Simulation summary

compound & symmetry & system & method & unit-cell edge length a [Å] & b [Å] & unit-cell parameter c [Å] & density ρ [g/cm³] & average nearest-neighbour interatomic distance [Å] & d$_{min}$(C–first shell) [Å] & experiment \\
\hline
dicobalt carbide & #58 & +2.4% biaxial strain parallel to (001) & PBE & 4.464 & 4.467 & 2.815 & 7.684 & 1.894 & 1.894 & Co2C (Pnnm): a = 4.371, b = 4.447, c = 2.897 Å (diffraction, on the paper's own axes); unstrained Co2C (Pnnm): density = 7.67 g/cm³ (X-ray density) \\